DFT results

formula	space group	system	theory	remark	result	experiment
HfZr2Se6	R-3	-	PBE0@PBE	-	computed minimum vertical band gap 2.427 eV	-
BiSbTe3	R3m	atomically thin sheet, layer number N = 1	optB86b-vdW	doubtful: it includes the strain energy of another functional's geometry	E_form -0.10 eV per atom	-
OsFe2NiB4	Pm	-	PBE	-	atomic volume 8.6 Å^3/atom	-
NiPS	P213	-	TPSS	-	average DOS within approximately ±0.4 eV of the Fermi level 0.518 states/eV per atom	-
Na7LiO4	P-43m	-	PBE	-	one-third of the trace of the high-frequency dielectric tensor 3.192; orientationally averaged refractive index in the long-wavelength limit 1.787; ne − no 0.000	-
Ti2N2O	Cmc21	(010) surface, 12.1 Å thick layer	PBE	-	computed minimum vertical band gap 1.937 eV	-
TiGeO4	Pmn21	(100) surface, 7.3 Å thick layer	LDA+U	-	E_vac − E_CBM 4.34 eV	-
BaLu2Zr	P-6m2	(11-20) surface, 6.9 Å thick layer	PBEsol	-	work function φ 2.65 eV	-
MgCdICl3	-	sheet	LDA	doubtful: it includes the strain energy of another functional's geometry	alloy formation energy referenced to the corresponding MgCdCl4 and MgCdI4 sheets 1.556 meV per atom	-
Zn4SSeTe2	P3m1	-	PBEsol	-	bulk elastic modulus 59 GPa	-
hcp Co	P63/mmc	(0001) surface, 7.9 Å thick layer	PBEsol	-	work function φ 5.11 eV	work function 5.1 eV (hcp, (0001) face, 300 K, photoemission)
Mo3Co3Ge2Si2	Pm	-	PBEsol	-	atomic volume 13.7 Å^3/atom	-
MnHgSeTe	P3m1	(11-20) surface, 8.8 Å thick layer	LDA	not the ground state	E_vac − E_VBM 4.95 eV	-
WSeTe	P63mc	Cl_Se center, 1 in every 8 substituted	r2SCAN+D3(BJ)	-	computed maximum gap around the Fermi energy 0.718 eV; computed gap between the highest occupied and lowest unoccupied levels 0.000 eV	-
In4Al3P5As2	Cm	neutral P_As center (next to 1 Al and 3 In), supercell of 42 atoms	PBEsol	-	computed maximum gap around the Fermi energy 1.009 eV; computed gap between the highest occupied and lowest unoccupied levels 1.009 eV	-
Be5Hf	P6/mmm	neutral Be_Hf center, supercell of 54 atoms	r2SCAN	-	average DOS within approximately ±0.4 eV of the Fermi level 0.228 states/eV per atom	-